At the r²SCAN level, AuInGa₄ in C2/m shows a volume of 19.4 Å³ per atom. According to r²SCAN, Na₂SrInF₈ in Pmmm has a volume of 13.5 Å³ per atom. According to r²SCAN, Sc2Rh3Pt3 in Pmmm has a volume of 15.2 Å³ per atom. At the r²SCAN level, SrCoRhGe₂ in I4̄m2 shows a volume of 18.4 Å³ per atom. According to r2SCAN+rVV10, C₇H₈N₂O in P2₁ has a volume of 8.9 Å³ per atom. Experimentally, C7H8N2O (P21) has a volume of 9.45 Å³/atom (100 K, diffraction). According to r2SCAN+rVV10, BaIn₂Te₄ in I4/m has a volume of 37.7 Å³ per atom. According to r²SCAN, Ti4GaCN2 in P63/mmc has a volume of 11.4 Å³ per atom. According to r²SCAN, LaPdAg₂In₄ in R3̄m has a volume of 22.5 Å³ per atom. According to r2SCAN+rVV10, ReS₂O₉Cl in P1̄ has a volume of 14.8 Å³ per atom. At the r²SCAN level, MoMnNi₂P₄ in Pmm2 shows a volume of 13.0 Å³ per atom. At the r²SCAN level, Y₆ZnIn₂ in P6̄2m shows a volume of 28.6 Å³ per atom. At the r2SCAN+U level, CsIn₂NpBr₆ in R3 shows a volume of 42.5 Å³ per atom.